Computed values

[HSE06] Cs3ErF6 in C2/m (remark: 4f levels left out): calculated E_gap = 8.2 eV
[r²SCAN+rVV10] Na2CdSnS4 in I-4: shear modulus = 7 GPa, elastic modulus = 20 GPa
[r2SCAN] scheelite-type YAsO4 in I4_1/a: volume = 12 Å^3/atom [expt.: YAsO4 (I41/amd): volume = 12.40 Å³/atom (diffraction)]
[B3LYP] BaTeO3 in P2_1/m: high-frequency relative permittivity = 3.33, min. optical phonon freq. (Γ point) = 30 cm⁻¹, highest Γ-point phonon frequency including LO–TO splitting = 754 cm⁻¹
[r2SCAN] Zr3N(21-31) surface in P6_322: surface energy per unit area = 2.1 J m⁻²
[HSE06] Pt4SeS3 in P-4m2: calculated lowest direct bandgap = 1.58 eV
[r2SCAN] BeAl2S4(103) surface in I-42m: surface energy per unit area = 0.6 J m⁻²
[r²SCAN+U] LiGdMo2O8 in P2/c: bulk modulus B0 = 88 GPa
[Boltzmann equation in r²SCAN] ilmenite-type ZnTiO3 in R-3: Wigner coherence term as a fraction of the total lattice thermal conductivity at room temperature (r2SCAN, Boltzmann transport) = 9.06 %, ratio of κL in the most conductive direction to that in the least conductive at room temperature (Boltzmann transport, r²SCAN) = 1.22, lowest directional κL at room temperature (r2SCAN, phonon BTE) = 5.35 W/mK, average relative linewidth ⟨Γ/ω⟩ at room temperature from the r2SCAN phonon Boltzmann equation = 3.19 %, directionally averaged lattice contribution to the thermal conductivity at room temperature (DFT, r2SCAN) = 6.1 W/mK
[r2SCAN] Y3CuO(041) surface in Cmcm: surface energy per unit area = 1.1 J m⁻²
[DD-r²SCANH with spin-orbit coupling] TlY3O6 in R-3: DD-r2SCANH minimum direct gap minus fundamental gap = 0.09 eV
[r2SCAN] Bi2MgTe4 in R-3m: bulk modulus B0 = 22 GPa
[r²SCAN+rVV10] CdZn2S3 in Cc: formation energy per atom = -0.9 eV atom⁻¹
[r²SCAN+rVV10] AuBr2 in C2/m: shear modulus = 6 GPa, elastic modulus = 16 GPa
[r²SCAN+DMFT at 600 K with no U on the anions, paramagnetic, at long wavelengths] NiV2O4(SO3)2 in P-1: n(ω→0) from DMFT = 2.28
[HSE06] cubic double perovskite Ba2MgWO6: volume = 13 Å^3/atom [expt.: volume = 13.32 Å³/atom (diffraction)]